Within PET-OMAD-S (machine-learned potential), Pd8GaGe2 (Immm) is found to have a shear modulus (VRH average) of 50.32 GPa, a polycrystalline Young's modulus (Hill) of 137.2 GPa and a ν_VRH of 0.363.
Within SevenNet-0 (machine-learned potential), LaNiRuGe2 (F222) is found to have a shear modulus (VRH average) of 31.52 GPa, a polycrystalline Young's modulus (Hill) of 86.09 GPa, an elastic stiffness c11 of 160.2 GPa, an elastic stiffness c12 of 88.08 GPa, an elastic stiffness c13 of 87.49 GPa and an elastic stiffness c33 of 124.3 GPa.
hexagonal perovskite BaNiO3 was studied in LDA+U, where its shear modulus (VRH average) equals 34.01 GPa, its polycrystalline Young's modulus (Hill) equals 92.49 GPa, its elastic stiffness c11 equals 197.5 GPa, its elastic stiffness c12 equals 73.49 GPa, its elastic stiffness c13 equals 43.10 GPa and its elastic stiffness c33 equals 280.1 GPa.
Within DFT (PBEsol), BaLaNO (Pmc21) is found to have a shear modulus (VRH average) of 12.40 GPa, a polycrystalline Young's modulus (Hill) of 34.63 GPa and a ν_VRH of 0.397.
In the lab, InAs (F-43m) shows a shear modulus of 29.5 GPa (isotropic average of measured elastic constants) and a Young's modulus of 76 GPa (polycrystal). wurtzite InAs was studied in DFT (PBEsol), where its shear modulus (VRH average) equals 25.42 GPa, its polycrystalline Young's modulus (Hill) equals 66.14 GPa, its elastic stiffness c11 equals 92.14 GPa, its elastic stiffness c12 equals 41.77 GPa, its elastic stiffness c13 equals 30.79 GPa and its elastic stiffness c33 equals 107.7 GPa.
Within SevenNet-l3i5 (machine-learned potential), HfTiNi2GaBi (Fdd2) is found to have a shear modulus (VRH average) of 29.75 GPa, a polycrystalline Young's modulus (Hill) of 82.20 GPa, a frequency of the highest optical mode at Γ in the computed cell of 251.5 1/cm, a formation energy referenced to the I-42d phases of Hf2Ni2GaBi and Ti2Ni2GaBi of 12.53 meV per atom, a ν_VRH of 0.381 and an aggregate compressional wave velocity VP of 4.050 km s⁻¹.
MnFeAl (P4/nmm) was studied in DFT (r2SCAN) (remark: doubtful), where its shear modulus (VRH average) equals 62.28 GPa, its polycrystalline Young's modulus (Hill) equals 158.8 GPa, its elastic stiffness c11 equals 160.4 GPa, its elastic stiffness c12 equals 103.7 GPa, its elastic stiffness c13 equals 97.20 GPa and its elastic stiffness c33 equals 145.6 GPa.
Sc3SiSe2 (Immm) was studied in PET-OMat-S (machine-learned potential), where its shear modulus (VRH average) equals 48.25 GPa, its polycrystalline Young's modulus (Hill) equals 120.2 GPa and its ν_VRH equals 0.246.